Simulation summary

Crystal	Space group	Case	Theory	Remark	Result	measured
Hf4TiN5	I4/mmm, tetragonal	-	PET-MAD-S 1.6 (machine-learned potential)	-	formation energy -1.92 eV per atom	-
In2CO	P3m1	-	PBE	-	lowest optical phonon at the zone centre (negative if imaginary) 75.64 cm⁻¹	-
TaNbN	P31m, trigonal	neutral nitrogen-site vacancy (V_N) (site 2 of 2), pure-element reservoirs, 27-atom supercell	r²SCAN	-	formation energy 3.81 eV	-
NaLaO2 (sodium lanthanum oxide)	R-3m, rhombohedral	mercury on the sodium site (Hg_Na), 1/7 substitution	revPBE+D3(BJ)	doubtful: the moment doesn't fit the electron count, so bands are partly filled on this k-mesh	net spin moment of the cell 0.896 μB; largest spin moment on one atom 0.311 μB	-
L10 MgIn(101) slab	-	13.1 Å slab	PBE	-	density of states within about 0.2 eV of the Fermi level 0.471 states/eV per atom	-
MgZnTe2(11-20) slab	P3m1, trigonal	8.8 Å slab	PBEsol	-	mean distance to the nearest neighbour 2.635 Å; distance between the film's outermost nuclei 7.320 Å; shortest distance between two atoms 2.565 Å	-
HfTiV2O8	-	two-dimensional structure	LDA	doubtful	density of states within about 0.4 eV of the Fermi level 0.507 states/eV per atom; spin polarisation near the Fermi level 92.49 %	-
hexagonal diamond elemental silicon(10-10) slab	P63/mmc, hexagonal	hydrogen-terminated film, 6.7 Å thick	LDA	-	ionization energy 4.68 eV	-
Pb3SSe2(001) slab	Immm, orthorhombic	12.8 Å slab	revTPSS	doubtful: it includes the strain energy of another functional's geometry	surface energy 0.35 J/m²	-
tetragonal silver gallium disulfide	-	-	LDA	-	lattice constant a 5.590 Å; lattice constant c 10.50 Å; density 4.892 g/cm³; mean distance to the nearest neighbour 2.332 Å; shortest distance between two atoms 2.287 Å	a = 5.757 Å, density 4.72 g/cm³ (chalcopyrite, X-ray)
C40 niobium digermanide	-	-	r²SCAN	-	formation energy -0.34 eV per atom	formation enthalpy -87.1 kJ/mol, or -0.301 eV/atom (hexagonal, 298 K, derived from disproportionation temperature and thermodynamic data)
3R-Nb2CS2	-	two-dimensional structure, layer number N = 1	PBE+D3(BJ)	-	formation energy -0.94 eV per atom	-
MgZn	Pmmn	(100) surface, 7.8 Å film	PBE	-	mean distance to the nearest neighbour 2.766 Å; distance between the film's outermost nuclei 6.261 Å; shortest distance between two atoms 2.718 Å	-
SnSeTe(11-20) slab	P3m1, trigonal	6.2 Å slab	PBE	-	density of states within about 0.2 eV of the Fermi level 0.320 states/eV per atom	-
ZrTe5 (zirconium pentatelluride)	-	neutral tellurium-site vacancy (V_Te) (next to 4 Te and 2 Zr) in a sheet, 36-site supercell	PBE	doubtful	work function 4.47 eV	-
Au2In3Sb	R3m	-	PBEsol	-	lattice constant a 4.643 Å; lattice constant c 23.08 Å	-
1T-niobium(IV) selenide	P-3m1, trigonal	bismuth on the niobium site (Bi_Nb), 11.1% Bi doping	PBE+D3(BJ)	doubtful: a reported test of magnetic order or of stability may not show what is said of it	density of states within about 0.4 eV of the Fermi level 0.419 states/eV per atom	-
W2Mo2S3Se5	P3m1, trigonal	iron on the molybdenum site (Fe_Mo) (next to 6 Se), 1/6 substitution	PBE+D3(BJ)	doubtful: the moment doesn't fit the electron count, so bands are partly filled on this k-mesh	net spin moment of the cell 1.885 μB; largest spin moment on one atom 1.353 μB	-
CoNiSi2(001) slab	P21, monoclinic	13.3 Å slab	PBE	-	work function 4.74 eV	-
IrO2 (iridium(IV) oxide)	P42/mnm, tetragonal	-	PBEsol	-	volume 10.6 Å³ per atom	volume 10.68 Å³/atom (diffraction)
Te5Se(100) slab	C2, monoclinic	17.5 Å slab	PBE	-	electron affinity 4.67 eV	-
LaAlO3	I4/mcm	neutral La vacancy, 40-atom cell	PBE	doubtful: the moment doesn't fit the electron count, so bands are partly filled on this k-mesh	net spin moment of the cell 1.277 μB; largest spin moment on one atom 0.063 μB	-
HgS	-	(110) film, about 10 Å thick, with Te for the outermost S	HSE06@PBE	-	electron affinity 4.16 eV	-
LaNi2Ge2	I4/mmm, tetragonal	iron on the nickel site (Fe_Ni), 1/10 substitution	PBEsol	-	density of states within about 0.4 eV of the Fermi level 0.761 states/eV per atom; spin polarisation near the Fermi level -5.96 %; net spin moment of the cell 2.635 μB; largest spin moment on one atom 1.809 μB	-